Simulation summary

1. W2S3Se in P3m1: PBE+D3(BJ) theoretical density 8.352 g/cm^3, mean nearest-neighbour distance 2.430 Å, length of lattice vector a 3.184 Å, unit-cell parameter c 12.29 Å, mean interatomic distance between tungsten and its 6 nearest neighbouring atoms 2.440 Å
2. Ga3P2As in Cm: MS2 CBM effective mass 0.18 m_0
3. platinum selenide PtSe2, two-dimensional crystal, bilayer, 180° twist, Se above subsurface Se: r2SCAN (remark: doubtful) electron affinity 4.53 eV
4. Pt2NiPdSi4 in Pm, 2 + 2 superlattice: PBE volume per atom 14.5 A^3/atom
5. ordered WGe0.25Si1.75 in Imm2: SevenNet-l3i5 (machine-learned potential) volume per atom 13.9 A^3/atom
6. Zn2SSe in P-4m2: SevenNet-l3i5 (machine-learned potential) volume per atom 21.9 A^3/atom
7. scandium vanadium silicide ScVSi2 in Pmn21: WC E_f -0.66 eV per atom
8. platinum nickel palladium silicide Pt2NiPdSi2 in P-4m2, (2+2) SL: WC E_f -0.61 eV per atom
9. palladium platinum silicide PdPtSi2 in P21/m, (1+1) SL: PBEsol volume per atom 14.7 A^3/atom
10. ordered MoS1.5Se0.5 in P3m1: HSE06@PBE theoretical band gap Eg 1.17 eV [experimental value: MoS1.5Se0.5 (alloy, P63/mmc): optical gap = 1.79 eV (1 layer, photoluminescence)]
11. tin sulfide SnS2, two-dimensional crystal: PBE+D3(BJ) ionization potential (IP) 6.76 eV
12. BaPd2As2 in C2/m: PBEsol mean interatomic distance between palladium and its 4 nearest neighbouring atoms 2.553 Å
13. VAsBr, two-dimensional crystal: HSE06 maximum site-projected spin moment 1.204 Bohr magnetons
14. ordered Cd0.5Zn0.5O in Pmc21: PBEsol E_f -1.25 eV per atom
15. sodium lithium aluminum sulfide NaLiAl2S4 in P3m1, (3+3) SL: PBE volume per atom 22.0 A^3/atom
16. NiAgCu2Al2 in P4mm, 1 + 1 superlattice: PBE E_f -0.23 eV per atom
17. intermetallic PdNiZn2 in Pmmm: PBE length of lattice vector a 2.829 Å, unit-cell edge length b 3.324 Å, unit-cell parameter c 5.650 Å, theoretical density 9.248 g/cm^3, mean nearest-neighbour distance 2.576 Å, mean interatomic distance between palladium and its 12 nearest neighbouring atoms 2.709 Å
18. indium selenide InSe, two-dimensional crystal, two stacked monolayers, same orientation, selenium over hollow sites: PBE+D3(BJ) theoretical band gap Eg 1.03 eV
19. low-cristobalite GaPO4: PBE CBM effective mass 0.54 m_0
20. ScInN2 in P3m1, 4 + 4 superlattice: revPBE hole effective mass (harmonic mean over directions) 1.085 m_0
21. aluminum indium gallium phosphide AlInGa4P6 in P3m1, (1+1) SL: PBEsol volume per atom 21.0 A^3/atom
22. cubic Laves phase ZrIr2: PBE (remark: doubtful: it includes the strain energy of another functional's geometry) E_f -0.67 eV per atom
23. MoSTe in R3m: r2SCAN+rVV10 E_f -0.63 eV per atom
24. Tl2O, sheet: SCAN (remark: doubtful: it includes the strain energy of another functional's geometry) E_f -0.62 eV per atom